Computed values

When cubic Pr2NiTiO6 [No. 225] (under 4 GPa pressure) is calculated with RPBE+U, the DOS(E_F) is 2.043 states/eV per atom, the spin polarization around the Fermi energy is 100 % and the largest local spin magnetic moment μ_spin is 2.069 μ_B.
We ran DFT (PBE) on tetragonal ordered Ti0.5Zr0.5N [No. 123] (under 8 GPa pressure) and found that its lowest q = 0 optical phonon frequency ν_opt (minus sign if imaginary) is 225.2 cm-1.
We ran DFT (PBE) on cubic BeCo2Ge [No. 225] and found that its N(E) within ~0.2 eV of E_F is 0.498 states/eV per atom and its average band velocity magnitude at E_F is 2.871 10⁵ m/s.
When trigonal SnMoTeO8 [No. 156] is calculated with DFT (PBE), the average electron effective mass is 0.48 mₑ.
We ran DFT (PBEsol) on orthorhombic Hf2Ni3Si4 [No. 64] (biaxially strained by +2% in the (001) plane) and found that its computed E_gap is 0.00 eV.
We ran DFT (LDA) on orthorhombic palladium monosilicide [No. 65] (in the TiSi lattice) and found that its computed E_gap is 0.00 eV. In experiments on unstrained PdSi (B31, Pnma), the band gap is 0 eV (a metal, no gap).
When CsCl-type cesium auride [No. 221] is calculated with DFT (PBE), the cell volume per atom is 41.7 Å^3/atom. In the lab, CsAu (Pm-3m) shows a volume of 38.71 Å³/atom (diffraction).
We ran DFT (PBEsol) on rock-salt silver chloride [No. 225] (biaxially strained by +1.5% in the (110) plane) and found that its cell volume per atom is 20.3 Å^3/atom. In experiments on unstrained AgCl (Fm-3m), the volume is 21.33 Å³/atom (diffraction).
We ran DFT (PBE) on orthorhombic vanadium pentoxide [No. 65] (in the Ta2O5 lattice) and found that its N(E) within ~0.2 eV of E_F is 0.361 states/eV per atom.
We ran DFT (PBEsol) on Zn2Sn2GeO8 [C2/m] (on the lattice of Cd2Sn2GeO8) and found that its computed E_g^dir is 0.723 eV.
We ran SevenNet-0 (machine-learned potential) on monoclinic CoNi3Si4 [No. 6] and found that its E_form is -0.54 eV atom⁻¹.
We ran DFT (r2SCAN) on tetragonal ordered MgS0.5Te0.5 [No. 123] (under 2 GPa pressure) and found that its ΔV/V is -3.013 %.